Computed values

Crystal & Space group & Case & Functional & Remark & Result & measured \\
\hline
Ag$_{9}$InSnSb & P4mm & under uniaxial strain of +2.4% in the [110] direction & PBE & - & cell length a 4.273 angstrom; c-axis lattice parameter 12.87 angstrom; calculated density 9.380 g/cm^3; mean nearest-neighbour (NN) spacing 2.974 angstrom; minimum first-shell coordination distance d$_{min}$ of Ag 2.973 angstrom; longest center-to-vertex distance in the Ag coordination polyhedron 3.068 angstrom & - \\
Cd$_{2}$Hg$_{2}$S$_{3}$Se & R3m & - & PBE & - & cell length a 4.264 angstrom; c-axis lattice parameter 41.70 angstrom; calculated density 6.080 g/cm^3; mean nearest-neighbour (NN) spacing 2.589 angstrom & - \\
Sc3TaO7 & C2221 & - & PBEsol & - & cell length a 7.205 angstrom; cell parameter along the b axis 9.990 angstrom; c-axis lattice parameter 7.065 angstrom; calculated density 5.588 g/cm^3; mean nearest-neighbour (NN) spacing 2.015 angstrom & - \\
InBNSb & R3m & under uniaxial strain of -0.75% in the [11-20] direction & PBEsol & - & cell length a 3.617 angstrom; c-axis lattice parameter 18.11 angstrom; calculated density 6.377 g/cm^3; mean nearest-neighbour (NN) spacing 1.883 angstrom; minimum first-shell coordination distance d$_{min}$ of N 1.515 angstrom; longest center-to-vertex distance in the N coordination polyhedron 1.515 angstrom & - \\
magnesium tin nitride (MgSnN$_{2}$) & R3m & under 3 GPa pressure & PBEsol & - & cell length a 3.375 angstrom; c-axis lattice parameter 16.67 angstrom; calculated density 5.181 g/cm^3; mean nearest-neighbour (NN) spacing 2.031 angstrom; average Mg-site bond length (4 nearest neighbors) 2.064 angstrom & - \\
Cs$_{2}$AgTaS$_{4}$ & Fddd & under uniaxial strain of +3% in the [001] direction & PBEsol & - & cell length a 5.870 angstrom; cell parameter along the b axis 13.91 angstrom; c-axis lattice parameter 25.13 angstrom; calculated density 4.421 g/cm^3; mean nearest-neighbour (NN) spacing 2.624 angstrom; minimum first-shell coordination distance d$_{min}$ of Ta 2.290 angstrom & Cs2AgTaS4 (Fddd): a = 5.976, b = 14.098, c = 24.61 Å (diffraction, on the paper's own axes) \\
ScAlSb$_{2}$ & R3m & - & PBE & - & cell length a 4.457 angstrom; c-axis lattice parameter 22.98 angstrom; calculated density 3.975 g/cm^3; mean nearest-neighbour (NN) spacing 2.735 angstrom & - \\
IrCo4Al7 & Pmmm & - & PBE & - & cell length a 4.169 angstrom; cell parameter along the b axis 5.288 angstrom; c-axis lattice parameter 8.130 angstrom; calculated density 5.714 g/cm^3; mean nearest-neighbour (NN) spacing 2.427 angstrom & - \\
MgZnSeTe & P3m1 & - & PBEsol & - & cell length a 4.262 angstrom; c-axis lattice parameter 6.934 angstrom; calculated density 4.510 g/cm^3; mean nearest-neighbour (NN) spacing 2.526 angstrom & - \\
ReMo2NbS8 & #187 & -1.6% biaxial strain in the (0001) plane & PBE+D3(BJ) & - & cell length a 3.151 angstrom; c-axis lattice parameter 23.86 angstrom; calculated density 5.886 g/cm^3; mean nearest-neighbour (NN) spacing 2.406 angstrom; minimum first-shell coordination distance d$_{min}$ of S 2.390 angstrom; longest center-to-vertex distance in the S coordination polyhedron 2.434 angstrom & - \\
Y$_{3}$BAs$_{4}$ & P3m1 & under 8 GPa pressure & PBE & - & cell length a 4.567 angstrom; c-axis lattice parameter 11.16 angstrom; calculated density 4.754 g/cm^3; mean nearest-neighbour (NN) spacing 2.492 angstrom; average B-site bond length (5 nearest neighbors) 2.710 angstrom & - \\
RbHg4As3 & P4/mmm & - & PBE & doubtful & cell length a 5.247 angstrom; c-axis lattice parameter 8.022 angstrom & - \\
Pb$_{2}$SbBr & P3m1 & (0001)-plane biaxial strain: +1.5% & r2SCAN & - & cell length a 4.607 angstrom; c-axis lattice parameter 8.514 angstrom; calculated density 6.538 g/cm^3; mean nearest-neighbour (NN) spacing 3.117 angstrom; minimum first-shell coordination distance d$_{min}$ of Br 3.158 angstrom; longest center-to-vertex distance in the Br coordination polyhedron 3.446 angstrom & - \\
TiSeTe & - & nanosheet & PBE & - & cell length a 3.620 angstrom; cell parameter along the b axis 6.258 angstrom; mean nearest-neighbour (NN) spacing 2.660 angstrom; thickness between the outermost atoms 3.599 angstrom & - \\
alpha-cristobalite-like CO2 & P41212 & -2.4% biaxial strain in the (001) plane & PBEsol & - & cell length a 3.932 angstrom; c-axis lattice parameter 5.677 angstrom; calculated density 3.330 g/cm^3; mean nearest-neighbour (NN) spacing 1.377 angstrom; minimum first-shell coordination distance d$_{min}$ of O 1.377 angstrom; longest center-to-vertex distance in the O coordination polyhedron 1.402 angstrom & unstrained CO2 (solid, Pa-3): density = 1.562 g/cm³ (194.65 K, dry ice) \\
Sn$_{3}$MgO$_{4}$ & P4mm & - & rVV10 & - & cell length a 3.907 angstrom; c-axis lattice parameter 9.604 angstrom; calculated density 5.034 g/cm^3; mean nearest-neighbour (NN) spacing 2.166 angstrom & - \\